DFT results

r2SCAN, from the Fermi surface predicts that DyNiSn4 [Cmmm] has an average Drude plasma frequency of 4.14 eV.

Measurements on In5As3P2 (alloy, F-43m) find a band gap of 0.79 eV (film, 77 K, photoluminescence). DFT-HSE06 gives In5As3P2 [Imm2] a computed E_gap of 0.8 eV.

DFT-r2SCAN gives Cd2PI [No. 92] a calculated density of 4.71 g/cm^3, a formation energy with respect to competing phases of 12 meV atom⁻¹ and a cohesive energy of 2.08 eV atom⁻¹.

r2SCAN+rVV10 predicts that KBaHgAs [F-43m] has an average volume per atom of 31 Å^3/atom.

DFT-r2SCAN gives PtCo3 [No. 139] a formation energy from the elements of -0.1 eV atom⁻¹.

DD-RSH-CAM gives LiAlO2 [P-4m2] a computed E_gap of 9.1 eV.

r2SCAN+DMFT at 600 K predicts that VRuO4 [No. 109] (double counting: following, bands: r2scan, kelvin: 600) has a resistivity change with the assumed scattering rate scaled by 0.1 of 31 % and a paramagnetic-state electron thermal conductivity at 600 K from dynamical mean-field theory of 2.3 W m⁻¹ K⁻¹.

r2SCAN+U predicts that NiMgO2 [No. 141] (remark: without scattering by spins) has a lattice thermal conductivity along the a axis at 300 K from the Boltzmann transport equation with r2SCAN+U of 37.54 W m⁻¹ K⁻¹, a κ_lat,b (300 K, BTE, r²SCAN+U) of 37.54 W m⁻¹ K⁻¹, a c-axis lattice thermal conductivity at 300 K from the Boltzmann transport equation with r2SCAN+U of 35.75 W m⁻¹ K⁻¹, a phonon thermal conductivity κph in the direction where it is highest, from the Boltzmann equation with r2SCAN+U at 300 K of 37.54 W m⁻¹ K⁻¹ and an average lattice thermal conductivity of the isotopically pure crystal at 300 K (BTE, r2SCAN+U) of 38.00 W m⁻¹ K⁻¹.